DFT results

harmonic phonons (r²SCAN+U, with PBEsol+U's Born charges) run on diiron trioxide (C2/c, No. 15), element: Fe finished: lowest q = 0 optical phonon wavenumber at the r2SCAN+U level (negative for an unstable mode) = 100 1/cm, ω_max(Γ) (r2SCAN+U, no LO-TO splitting) = 721 1/cm, min ωph(q) over cell-doubling q (r2SCAN+U, < 0 if imaginary) = 72 1/cm, frequency of the most unstable phonon mode from r²SCAN+U (negative, or 0 if all modes are stable) = 0 1/cm, highest lattice vibrational frequency from r2SCAN with a Hubbard U correction = 754 1/cm, r²SCAN+U mean phonon frequency ⟨ω⟩ = 366 1/cm; vs experimental value: Fe2O3 (corundum-type alpha, R-3c): highest zone-centre phonon = 614 cm⁻¹ (powder, Raman)